Task: estimate the r2SCAN result for Mo15S19 (P63/m).
Answer: volume 20.8 Å³ per atom
Experimentally, Mo15S19 (P63/m) has a volume of 20.46 Å³/atom (diffraction).

Q: What does r2SCAN give for CuBS2 (P-4m2)?
A: The enthalpy of formation is -0.35 eV/atom.